{"formula": "monoclinic scandium indium aluminum nitride Sc3In3AlN7", "sg": "Cm", "case": "+3% biaxial strain in the (001) plane", "xc": "MACE-MPA-0 (machine-learned potential)", "mean atomic volume [Å3/atom]": 12.3}
{"formula": "open-framework Si (Si24)", "sg": "Cmcm", "case": "-3% biaxial strain in the (100) plane", "xc": "PBE", "mean atomic volume [Å3/atom]": 21.0, "observed": "unstrained Si (Fd-3m): volume 20.02 Å³/atom (298 K, diffraction)"}